First-principles data

PBEsol predicts that hexagonal YPd<sub>2</sub>Al (space group P6<sub>3</sub>/mmc, #194) (+2.25% shear, axes [11-20] and [1-100]) (remark: without LO-TO splitting) has a highest-frequency Γ mode without LO–TO splitting of 302 cm⁻¹. HSE06 gives rhombohedral Li<sub>4</sub>RaSb<sub>2</sub> (space group R-3m, #166) ((0001)-plane biaxial strain: -1%) a V/N of 25.0 A^3/atom. GW (G0W0@r2SCAN) gives monoclinic ordered In<sub>0.5</sub>Ga<sub>0.5</sub>As (space group Cm, #8) a theoretical band gap of 0.73 eV. In experiments on In0.5Ga0.5As (alloy, F-43m), the band gap is 0.72 eV (polycrystal, 300 K, direct, n = 5e16 to 2.5e18 cm-3, photoconductivity). LDA gives monoclinic Al<sub>2</sub>SSe<sub>2</sub> (space group Cc, #9) a V/N of 22.9 A^3/atom. SCAN gives trigonal ordered Rb<sub>0.5</sub>Na<sub>0.5</sub>AgTe (space group P-3m1, #164) a theoretical minimum vertical band gap of 0.649 eV. WC gives rhombohedral AuBiS<sub>2</sub> (space group R-3m, #166) ((0001)-plane biaxial strain: +0.75%) an energy relative to the unstrained structure of 0.435 meV/atom and an average in-plane stress (tensile positive) of 0.315 GPa. PBEsol predicts that monoclinic ordered ScTe<sub>1.75</sub>Se<sub>0.25</sub> (space group Cm, #8) has an E<sub>form</sub> of -1.07 eV atom⁻¹. PBEsol predicts that L12 yttrium trialuminide has a bulk modulus B<sub>0</sub> of 82 GPa. PBEsol gives MnP-type PtGe (space group Pnma) (+1.5% biaxial strain in the (001) plane) a V/N of 16.4 A^3/atom. When unstrained PtGe (Pnma) is measured, the volume is 16.08 Å³/atom (diffraction). WC predicts that trigonal Au<sub>2</sub>ZrP<sub>2</sub> (space group P-3m1, #164) has a V/N of 18.0 A^3/atom. LDA predicts that tetragonal ordered In<sub>0.5</sub>Ga<sub>0.5</sub>BN<sub>2</sub> (space group I-42m, #121) (remark: doubtful: it includes the strain energy of another functional's geometry) has an E<sub>form</sub> of -0.55 eV atom⁻¹. r2SCAN+rVV10 predicts that tetragonal Pd<sub>5</sub>Sn<sub>7</sub> (space group I4mm, #107) has an E<sub>form</sub> of -0.41 eV atom⁻¹. PBEsol gives KNa2Cu3P2 (space group R-3m) an E<sub>form</sub> of -0.33 eV atom⁻¹. TASK predicts that orthorhombic MgSe<sub>2</sub> (space group Pnnm, #58) (constrained to the MgTe<sub>2</sub> lattice) has a theoretical band gap of 1.81 eV. r2SCAN predicts that monoclinic YHfP<sub>2</sub> (space group C2/m, #12) has a cell parameter a of 6.628 Å, a cell length b of 3.826 Å, a lattice parameter c of 6.698 Å, a mass density of 6.820 g/cc, a mean nearest-neighbour distance of 2.683 Å and an average distance d<sub>avg</sub> from Hf to the 6 nearest atoms of 2.649 Å. PET-OMat-S (machine-learned potential) gives rhombohedral ordered In<sub>0.5</sub>Ga<sub>0.5</sub>Sb (space group R3m, #160) a V/N of 33.3 A^3/atom.